First-principles data

Calculations on Nd$_{3}$Fe$_{4}$Ni$_{9}$B$_{2}$ (space group P6/mmm) with DFT (PBE) yield a formation energy per atom of -0.27 eV/atom.

Calculations on PtNbS$_{2}$Se$_{2}$ (space group P3m1) with PBE+D3(BJ) yield a formation energy per atom of -0.47 eV/atom.

With PET-OMat-S (machine-learned potential), we obtain for full-Heusler Rh$_{2}$FeSn (space group Fm$\bar{3}$m) a formation energy per atom of -0.24 eV/atom.

Calculations on ScAuH2F2 (space group R3m) with rev-vdW-DF2 yield a formation energy per atom of -1.51 eV/atom.

When BaSi (Cmcm) is measured, the formation enthalpy is -100 kJ/mol (give or take 0.03, by Knudsen effusion). With PET-MAD-S 1.6 (machine-learned potential), we obtain for BaSi (space group Cmcm) a formation energy per atom of -0.55 eV/atom.

With DFT (PBE), we obtain for Pt$_{3}$NiGe$_{2}$Si$_{2}$ (space group Pm) (remark: doubtful: it includes the strain energy of another functional's geometry) a formation energy per atom of -0.50 eV/atom.

With MS2, we obtain for Y2O2Te (space group I4/mmm) (remark: doubtful: it includes the strain energy of another functional's geometry) a formation energy per atom of -3.16 eV/atom.

With DFT (PBEsol), we obtain for AgCuCo (space group P3m1) (remark: not the ground state) a formation energy per atom of 0.29 eV/atom.

Calculations on LaTaO$_{4}$ (space group P2/c) with MACE-MPA-0+D3(BJ) (machine-learned potential) yield a formation energy per atom of -3.47 eV/atom.

With DFT (r2SCAN), we obtain for rhombohedral BiFeO$_{3}$ (space group R3c) (remark: doubtful: it includes the strain energy of another functional's geometry) a formation energy per atom of -1.50 eV/atom.

Calculations on Ge$_{6}$SiC$_{5}$ (space group Cm) with DFT (LDA) (remark: doubtful: it includes the strain energy of another functional's geometry) yield a formation energy per atom of 0.71 eV/atom.

With MS2, we obtain for LaScB$_{4}$C$_{4}$ (space group P4/m) (remark: doubtful: it includes the strain energy of another functional's geometry) a formation energy per atom of -0.40 eV/atom.

With PET-OMat-S (machine-learned potential), we obtain for NbGaBi (space group Cc) a formation energy per atom of 0.01 eV/atom.

Calculations on CrAlB3 (space group Cm) with DFT (PBEsol) yield a formation energy per atom of -0.12 eV/atom.

Calculations on Ce$_{3}$HfO$_{8}$ (space group P4/mmm) with DFT (r2SCAN) yield a formation energy per atom of -3.75 eV/atom.

Calculations on TiNbCo$_{4}$Al$_{2}$ (space group Pmm2) with r2SCAN+rVV10 (remark: doubtful: it includes the strain energy of another functional's geometry) yield a formation energy per atom of -0.17 eV/atom.